BeCd₄Zn₃Te₈ [Pm, monoclinic], biaxial ε∥ = +2%, (100) plane by PBE+D3(BJ) → hole eff. mass (directional harmonic avg.) 0.283 m_0
GeNb₃C₃Sn [Pmm2, orthorhombic], in the GePb₃C₃Sn lattice by PBEsol → DOS within ~0.2 eV of EF 0.506 states/eV per atom
4H-SiC, biaxial ε∥ = +3%, (0001) plane by PBEsol+D3 → theoretical minimum vertical band gap 3.105 eV [measured: unstrained SiC (3C, F-43m): smallest direct gap 6.0 eV (298 K)]
layered perovskite Sr₂RuO₄, biaxial ε∥ = -4.5%, (001) plane by PBEsol → lattice strain perpendicular to the (001) planes 2.529 %
HfNb2VO8 [Cmmm], +1.6% uniaxial strain along [001] by SevenNet-l3i5 (machine-learned potential) → strain energy 2.539 meV per atom, uniaxial stress σ (positive in tension) 4.207 GPa
KCu₂Se₂ [I4/mmm, tetragonal], under 1.5 GPa pressure by PBE → lattice parameter a 3.945 Å, unit-cell edge length c 13.66 Å, calculated density 5.064 g/cm³, ⟨dNN⟩ 2.651 Å, avg. NN distance at the Cu site (4 neighbors) 2.465 Å
BaCl₂ [Pnma, orthorhombic], biaxial ε∥ = -1.5%, (100) plane by rSCAN (remark: doubtful) → hole eff. mass (directional harmonic avg.) 1.310 m_0
LiBiTe₂ [R3m, rhombohedral] by PBE → CBM effective mass 0.45 m_0
rock-salt InP [Fm-3m] by PBE → calculated density 5.693 g/cm³, ⟨dNN⟩ 2.770 Å, lattice parameter a 5.541 Å, avg. NN distance at the P site (6 neighbors) 2.770 Å [measured: InP (F-43m): density 4.81 g/cm³]
ZrTiO₄ [Pmma, orthorhombic], uniaxially strained by -1.5% along [010] by PBEsol → theoretical minimum vertical band gap 2.253 eV [measured: unstrained ZrTiO4 (alloy, Pbcn): band gap 3.65 eV (diffuse reflectance at room temperature)]
AgTl [P4/mmm, tetragonal] by PET-OMat-S (machine-learned potential) (remark: doubtful: it relaxed to a cell whose proportions differ from the given one's by over 8%; without LO-TO splitting) → top zone-centre optical mode 90 cm^-1
Pb2SSe [R-3m] by PBE → V/N 28.5 A^3/atom
In₂GaAl₃N₆ [Cm, monoclinic], uniaxially strained by -1.6% along [010] by MACE-MPA-0 (machine-learned potential) → V/N 12.3 A^3/atom
rock-salt BaSe [Fm-3m] by PBE → V/N 36.9 A^3/atom [measured: volume 35.94 Å³/atom (diffraction)]
Sn₅Se₂Te₃ [R-3m, rhombohedral], in the Ge₅Se₂Te₃ lattice by PBEsol → DOS within ~0.2 eV of EF 0.126 states/eV per atom
L12 AgPt₃, -4.5% [001] uniaxial strain, lateral dimensions fixed by PW91 → DOS within ~0.2 eV of EF 0.864 states/eV per atom, mean Fermi speed 4.402 10⁵ m/s
HfWN₂ [P3m1, trigonal] by PW91 → DOS within ~0.2 eV of EF 0.254 states/eV per atom, mean Fermi speed 2.297 10⁵ m/s
SrHgBr3 [R3c] by PET-MAD-S 1.6 (machine-learned potential) → K0 26 GPa
Ta2O5 [Pmm2], at 20 GPa by LDA → lattice parameter a 3.703 Å, lattice parameter b 7.002 Å, unit-cell edge length c 6.070 Å, calculated density 9.324 g/cm³, ⟨dNN⟩ 1.891 Å, d_min(O–first shell) 1.871 Å [measured: Ta2O5 (phase not stated) at ambient pressure: density 8.02 g/cm³]
SnSiC2 [P63mc] by revPBE+D3 → V/N 13.2 A^3/atom
AlBN₂ [P-6m2, hexagonal] by vdW-DF-C09 (remark: doubtful: it relaxed to a cell whose proportions differ from the given one's by over 8%) → theoretical band gap 2.86 eV
tetragonal BaNi2As2 [I4/mmm], -1.5% uniaxial strain along [001] by PBEsol → V/N 19.2 A^3/atom
ZrSnS₄, sheet, biaxially strained in plane by +1% by PBEsol → ⟨dNN⟩ 2.554 Å, vertical distance between the top and bottom atoms 2.893 Å, d_min(Zr–first shell) 2.550 Å, first-shell Zr bond distance (max.) 2.614 Å
ZrSiS [P4/nmm], +1% biaxial strain in the (001) plane, other dimensions held by LDA → ⟨dNN⟩ 2.589 Å, d_min(S–first shell) 2.637 Å, first-shell S bond distance (max.) 2.788 Å